DFT (PBEsol) predicts that IrDySi3 (I4mm) (uniaxial [100] strain of -2%) has a computed bandgap energy of 0.0 eV.
hybrid DFT (HSE06) gives xenotime-type GdAsO4 (shear strain of +1.12% between the [110] and [001] directions) a computed bandgap energy of 6.1 eV.
HISS predicts that SnLi2O3 (C2/c) has a computed bandgap energy of 5.0 eV.
HSEsol predicts that BaMnWO6 (P312) (-2% uniaxial strain along [11-20]) has a computed bandgap energy of 3.6 eV.
PBE0-1/3 predicts that InCs2Sb (Amm2) has a computed bandgap energy of 1.6 eV.
DFT (r2SCAN) gives Si6CSn2Ge3 (C2) (remark: doubtful: the gap is so narrow that the bands may be crossed or inverted) a computed bandgap energy of 0.1 eV.
hybrid DFT (HSE06) gives Hg5Mg2Te7 (R3m) a computed bandgap energy of 0.4 eV.
hybrid DFT (HSE06) gives SnCoGe (F-43m) a computed bandgap energy of 0.0 eV.
DD-RSH-CAM+SOC gives ZrBa6O8 (Fm-3m) a computed bandgap energy of 5.3 eV.
MVS gives CrCoF6 (R-3) (remark: not the ground state) a computed bandgap energy of 0.0 eV.
DFT (LDA) gives ZnOsNa2C6N6 (Fm-3m) a computed bandgap energy of 2.3 eV.
DFT (r2SCAN) predicts that Al2Ru (I4/mmm) (uniaxial [001] strain of +2.25%) has a computed bandgap energy of 0.0 eV. Experiment gives unstrained Al2Ru (Fddd) a band gap of 0.3 eV (polycrystal, 95% dense, Arrhenius fit of resistivity above 500 K).
HISS gives CuAu-type GaCuSe2 a computed bandgap energy of 1.5 eV. In experiments on GaCuSe2 (chalcopyrite, I-42d), the band gap is 1.7 eV (direct).
HISS+SOC gives W3TiC4 (Pmm2) a computed bandgap energy of 0.0 eV.
hybrid DFT (HSE06) predicts that Pb2ScNaO6 (R3) has a computed bandgap energy of 2.0 eV.
hybrid DFT (HSE06) gives CdZnZrLu (I4/mmm) a computed bandgap energy of 0.0 eV.
evGW0@r²SCAN gives Sc2Se3 (C2/c) a computed bandgap energy of 2.0 eV. In experiments on Sc2Se3 (Fddd), the band gap is 2.13 eV.
GFN1-xTB (tight binding) gives B2NP (I-42d) (-1.2% biaxial strain in the (001) plane) a computed bandgap energy of 3.1 eV.
PBEsol+DMFT gives NbO (R-3m) (using the VO cell parameters) a computed bandgap energy of 0.0 eV. When unstrained NbO (NaCl type, Pm-3m) is measured, the band gap is 0 eV (a metal, no gap).
vdW-DF2 gives CdLa3O (Pm-3m) a computed bandgap energy of 0.0 eV.
LDA (VWN) predicts that CdI2-type PdTe2 (uniaxial [0001] strain of -0.75%) has a computed bandgap energy of 0.0 eV. In experiments on unstrained PdTe2 (C6, P-3m1), the band gap is 0 eV (a metal, no gap).
LAK gives WAl2 (Cmcm) a computed bandgap energy of 0.0 eV.
vdW-DF-C09 predicts that Au2Ti (P4/nmm) has a computed bandgap energy of 0.0 eV.
hybrid DFT (HSE06) gives Pb2ZnI6 (C2/m) a computed bandgap energy of 2.6 eV.